[DFT (PBEsol)] NiBi3 (Pnma, orthorhombic), (010)-oriented surface, 6.1 Å film: E_vac − E_F = 4.0 eV
[r2SCAN+SOC] Ti3Sn (Pm-3m, cubic), point defect Rh_Ti, 1 in 24: substitution energy = -0.3 eV
[hybrid DFT (HSE06)] BaSrSi (F-43m, cubic): atomic volume = 40 Å³ per atom
[mTASK] Sc3NiAu2 (P-3m1, trigonal), (10-10)-oriented surface, 4.0 Å film: mean density of states in a window of roughly ±0.2 eV centred on E_F = 0.653 states/eV per atom
[DFT (r2SCAN)] Y3RuNi2 (P4/mmm, tetragonal), (110)-oriented surface, 9.4 Å film: E_vac − E_F = 3.4 eV
[DFT (PBEsol)] NaCl-type NpAs: atomic volume = 23 Å³ per atom; vs experiment: volume = 24.67 Å³/atom (diffraction)
[DFT (PBEsol)] AgBSe2 (I-42d): mean clamped-ion dielectric constant = 9.374, directionally averaged long-wavelength refractive index = 3.062
[DFT (PBEsol)] InAl3P2As2 (Amm2, orthorhombic), point defect V_Al⁰ (site 1 of 2), 32-atom cell, from the pure elements (remark: doubtful): ΔE_f = 3.3 eV
[DFT (PBEsol)] Na2LiMoO3F3 (R3, rhombohedral): heat of formation = -2.5 eV/atom
[DFT (PBEsol)] Y2Zn2In (P4/mbm): mean density of states in a window of roughly ±0.4 eV centred on E_F = 0.766 states/eV per atom
[DFT (r2SCAN)] Ta13Mo3 (Amm2, orthorhombic), point defect V_Mo⁰ (next to 1 Mo and 7 Ta), 32-atom cell: mean density of states in a window of roughly ±0.4 eV centred on E_F = 1.091 states/eV per atom
[DFT (PBEsol)] Ca2Pd4InSb3 (P-4m2, tetragonal): mean density of states in a window of roughly ±0.4 eV centred on E_F = 0.488 states/eV per atom
[rigid-ion Morse (force field)] CaZrO3 (Cmcm, orthorhombic) (remark: without LO-TO splitting): highest phonon wavenumber at q = 0 (without LO–TO splitting) = 845 cm^-1
[hybrid DFT (HSE06)] Pb2STe (C2/m, monoclinic), (001)-oriented surface, 7.2 Å film: E_surf = 0.3 J m⁻²
[DFT (LDA)] CdHgSeTe (Pmc21), P substituting for Te, 12.5% P: theoretical E_LUMO − E_HOMO = 0.000 eV
[DFT (r2SCAN)] CoNiCuAl3 (P4mm, tetragonal), (110)-oriented surface, 8.1 Å film (remark: doubtful: it includes the strain energy of another functional's geometry): E_surf = 1.8 J m⁻²
[HISS] Sn4Ge5Si7 (P3m1), Pb substituting for Si (site 5 of 7), 1 in 21: theoretical E_LUMO − E_HOMO = 0.033 eV
[AM05] BaSrTi2Sn4O12 (I4mm, tetragonal): theoretical VBM–CBM gap = 1.3 eV
[SevenNet-l3i5 (machine-learned potential)] Ti6CoSe2 (P-62m, hexagonal): Voigt–Reuss–Hill shear modulus = 33.05 GPa, VRH-averaged elastic modulus E = 89.25 GPa, C11 = 138.9 GPa, C12 = 92.69 GPa, C13 = 80.20 GPa, C33 = 116.9 GPa
[hybrid DFT (HSE06)] Ta3NbS10 (P1, triclinic): theoretical VBM–CBM gap = 1.0 eV
[DFT (LDA)] karrooite (MgTi2O5): theoretical largest gap near E_F = 2.715 eV, theoretical E_LUMO − E_HOMO = 2.715 eV; vs experiment: band gap = 3.4 eV (pseudobrookite)
[hybrid DFT (HSE06)] RuIr2Co (I-4m2, tetragonal) (remark: doubtful: a missing or small moment may come from starting with too little spin, or none): heat of formation = 0.3 eV/atom
[DFT (PBEsol)] Ti2SnN, (11-20)-oriented film, about 8 Å thick (on the ordered crystal's own axes), with Pb for the outermost Sn: average nearest-neighbor distance = 2.213 Å, vertical distance between the top and bottom atoms = 6.918 Å, minimum distance d_min from a substitution site to any atom in the rest of the slab = 2.971 Å
[DFT (PBEsol)] In6Sn (R-3, rhombohedral), point defect Al_Sn, 1 in 5: substitution energy = 0.4 eV
[PBEsol+D3] K2SCl6 (C2/m, monoclinic), (110)-oriented surface, 11.1 Å film: ionization potential = 6.4 eV
[DFT (r2SCAN)] La2Pt3AgSi4 (P-4m2, tetragonal): lattice parameter a = 4.314 Å, c lattice constant = 10.00 Å
[r2SCAN+D4] Ga3Al3As2Sb4 (Pmm2, orthorhombic), point defect Si_As, 1 in 8 (remark: doubtful): substitution energy = 1.5 eV
[MACE-MPA-0 (machine-learned potential)] Co7Pt6 (R-3m, rhombohedral): Voigt–Reuss–Hill shear modulus = 52.88 GPa, VRH-averaged elastic modulus E = 147.8 GPa, C11 = 325.3 GPa, C12 = 213.4 GPa, C13 = 172.2 GPa, C33 = 388.4 GPa
[HLE17] YPSe4 (P-1, triclinic), two-dimensional structure, 2 layers: EA = 5.7 eV
[r2SCAN+rVV10] BaIrP (Cmce): atomic volume = 24 Å³ per atom
[hybrid DFT (HSE06)] PtGeS (Pca21), (100) surface, 5.9 Å film (remark: doubtful: it includes the strain energy of another functional's geometry): E_surf = 0.6 J m⁻²
[DFT (LDA)] InGa2Al3P6 (R3, rhombohedral) (remark: doubtful: it includes the strain energy of another functional's geometry): heat of formation = -0.5 eV/atom